Simulation summary

## silver indium tungsten oxide (space group P2/c, No. 13)
HSE06 results
calculated band gap: 3.84 eV
observed: AgInW2O8 (P2/c): band gap = 3.12 eV (nanostructure, UV-vis diffuse reflectance)

## LaScPd2Ge2 (space group P-3m1, No. 164)
r²SCAN results
formation energy: -1.02 eV/atom

## Bi3InSe6 (space group Pm), (001) surface
r²SCAN+rVV10 results
E_surf: 0.15 J/m^2

## MgMnTiS4 (space group Imma, No. 74)
r²SCAN results
formation energy: -1.37 eV/atom

## Sc2I3 (space group C2/m, No. 12)
vdW-DF3-opt2 results
formation energy: -1.04 eV/atom

## Ni2Ge (space group P63/mmc)
r²SCAN results
bulk modulus K: 198 GPa

## OsMo7S16 (space group Amm2, No. 38)
r²SCAN+rVV10 results
magnetization M: 0.00 Bohr magnetons per atom

## NaNdFeWO6 (space group P2_1, No. 4)
r²SCAN+U results
bulk modulus K: 133 GPa

## chalcopyrite copper thiogallate
HSE06 with spin-orbit coupling where it matters, averaged at 300 K, over all directions results
avg. m_h* at the HSE06 level: 0.85 m0
observed: hole mass = 0.69 m_e (chalcopyrite)

## Mg2HgCdTe4 (space group I-42m, No. 121)
an optimally tuned hybrid with spin-orbit coupling results
calculated band gap: 2.09 eV

## MgRh3 (space group Imm2, No. 44)
r²SCAN results
lowest formation energy of an A_B + B_A antisite defect pair: 1.11 eV

## MgPd2Au (space group Fm-3m, No. 225), neutral V_Pd, Pd-rich limit
r²SCAN results
energy of formation: 0.75 eV

## Ti6Ga2C(001) surface (space group P4/mmm, No. 123)
r²SCAN results
E_surf: 1.89 J/m^2

## Hg2SnSiAs4 (space group I-4)
HSE06 results
calculated band gap: 0.00 eV

## TcFe8(110) surface (space group Fmmm, No. 69)
r²SCAN results
WF: 4.11 eV

## Cu2AlBSe4 (space group I-4)
r²SCAN results
formation energy: -0.46 eV/atom

## CsNdZnTe3 (space group Cmcm, No. 63)
r²SCAN results
r2SCAN high-frequency relative permittivity: 5.97

## Pd8Au2Al(51-1) surface (space group C2/m, No. 12)
RPBE results
remark: on (51−1), next to Au and Pd
final-state energy E_FS for H2 dissociation (adjacent fragments, RPBE): -0.69 eV

## PbTb2Te4 (space group P2/m)
r²SCAN+rVV10 results
formation energy: -1.31 eV/atom

## Hf3AlN (space group Cmcm, No. 63), temperature: 1200
PET-MAD results
CTE anisotropy Δα (max − min over a, b and c) between 300 K and 1200 K, from MD using a universal MLIP: 1.9 10⁻⁶/K

## Li3Rh2In3 (space group R3m, No. 160)
r²SCAN results
magnetization M: 0.00 Bohr magnetons per atom

## La3MgAl2 (space group P4/mmm, No. 123)
r²SCAN, from the Fermi surface results
mean plasma frequency: 2.71 eV

## TlAg11V12F72 (space group C2/m, No. 12)
r²SCAN results
magnetization M: 0.00 Bohr magnetons per atom

## Li7Mg6 (space group R-3m, No. 166)
r²SCAN results
modulus of elasticity in shear: 13 GPa
Young's modulus of elasticity: 34 GPa